Computed values

1. AsBrPt in P3m1, free-standing 2D crystal, 4 ML: PBE+D3(BJ) (remark: doubtful) ionization potential 4.15 eV
2. ε-GaTe in P-6m2, sheet, 2 layers: DFT (LDA) (remark: doubtful) ionization potential 4.97 eV [experiment: GaTe (C2/m): ionisation energy 4.95 eV]
3. Sb2SeTe2, sheet: DFT-PBEsol (remark: doubtful) ionization potential 5.48 eV
4. O3Sc2(1 0 0) surface in C2/m, 11.3 Å slab: DFT-HSE06 ionization potential 7.50 eV
5. GaN, (110)-oriented film, ca. 8 Å thick, outermost gallium exchanged for boron: LAK ionization potential 6.33 eV
6. InP2Tl(11-20) surface in R3m, 10.7 Å slab: DFT-PBE ionization potential 5.05 eV
7. ordered Sc0.5In0.5N(1 1 0) surface in P4/mmm, 4.5 Å slab: DFT-PBE ionization potential 3.64 eV
8. CuPt-ordered InP0.5As0.5(11-20) surface, 6.3 Å slab: DFT-PBEsol ionization potential 5.06 eV
9. HfPtSe4, free-standing 2D crystal: DFT-PBE ionization potential 5.51 eV
10. Ge4Si3C in Cm, (010) surface, 3.8 Å film: DFT (LDA) ionization potential 4.98 eV
11. AsIn4P2Sb(0 1 0) surface in Cm, 6.6 Å slab: DFT-r2SCAN ionization potential 5.18 eV
12. GeSiO4 in C2221, (110) surface, 5.1 Å film: RPBE ionization potential 8.07 eV
13. SnPtSe4 in P2/m, sheet, 1 layer: optB88-vdW ionization potential 5.79 eV
14. ordered InSe0.5S0.5 in Cm, free-standing 2D crystal, 1-layer: revPBE+D3(BJ) (remark: doubtful) ionization potential 6.03 eV
15. 1T-HfSe2, free-standing 2D crystal, 4 ML: DFT (LDA) ionization potential 5.53 eV
16. FeOCl in Pmmn, sheet, 1 layer: LDA+U (remark: not the ground state) ionization potential 7.24 eV
17. Bi2C6PV3, free-standing 2D crystal: optB88-vdW (remark: doubtful) ionization potential 5.99 eV
18. Sb2Se3 in Pnma, free-standing 2D crystal, 1-layer: HSE03 ionization potential 5.46 eV [experiment: Sb2Se3 (orthorhombic, Pbnm setting, Pnma): ionisation energy 5.13 eV ((100) face, XPS valence band edge and secondary electron cut-off)]
19. PbCl2 in Fm-3m, (110) surface, 9.8 Å film: DFT-HSE06 ionization potential 7.44 eV
20. HfO2(1 0 0) surface in Pca2_1, 10.4 Å slab: DFT-r2SCAN ionization potential 7.49 eV
21. ordered In0.5Ga0.5Se in Pm, free-standing 2D crystal, 2 ML: HSE06@PBE (remark: doubtful) ionization potential 6.10 eV
22. alpha-quartz SiO2 in P3221, (0001) surface, 10.9 Å film: PBEsol+D3 ionization potential 8.36 eV [experiment: SiO2 (amorphous): ionisation energy 9.4 eV]
23. BiSbTe3 in R3m, free-standing 2D crystal, 2 ML: HSE06+D3(BJ) (remark: doubtful) ionization potential 5.11 eV
24. cuprite (Cu2O), (1 1 1) surface, 9.9 Å slab: PBE+U ionization potential 4.93 eV [experiment: ionisation energy 5.54 eV (cuprite, simple cubic, (111) face, 300 K, photoemission with 6 eV laser light)]
25. AlO3Sc(11-20) surface in R3c, 10.2 Å slab: r2SCAN+D3(BJ) ionization potential 6.93 eV
26. β-NOTa(0 0 1) surface, 7.7 Å slab: DFT-PBE ionization potential 6.84 eV
27. S2SeZn3(1 0 0) surface in Imm2, 7.6 Å slab: DFT (LDA) ionization potential 6.06 eV
28. ordered ZrTe0.5Se1.5, free-standing 2D crystal: DFT-HSE06 ionization potential 5.44 eV
29. wurtzite CdTe(10-10) surface in P6_3mc, 4.0 Å slab: PBE0@PBE ionization potential 6.23 eV [experiment: CdTe (phase not stated): ionisation energy 5.78 eV (p-type, quoted as hole affinity)]
30. zinc-blende CSi(1 1 0) surface, 7.7 Å layer with hydrogen surface passivation: PBE+D3 ionization potential 5.12 eV
31. AgCuLi4Sb2(11-20) surface in R3m, 4.6 Å slab: r2SCAN+D4 ionization potential 3.22 eV
32. ordered SnS1.5Se0.5 in C2/m, free-standing 2D crystal, 2 ML: DFT-r2SCAN ionization potential 6.58 eV